Computed values

Formula	Functional	ħω_p (directional average) [eV]	ρ$_{0λ}$ averaged over transport directions [10⁻¹⁶ Ω m²]	Mean density of states in a window of roughly ±0.4 eV centred on E$_F$ [states/eV per atom]	observed
bcc Li	GGA-PBEsol	6.694	9.486	0.491	plasma energy = 6.4 eV (Drude fit to optical data)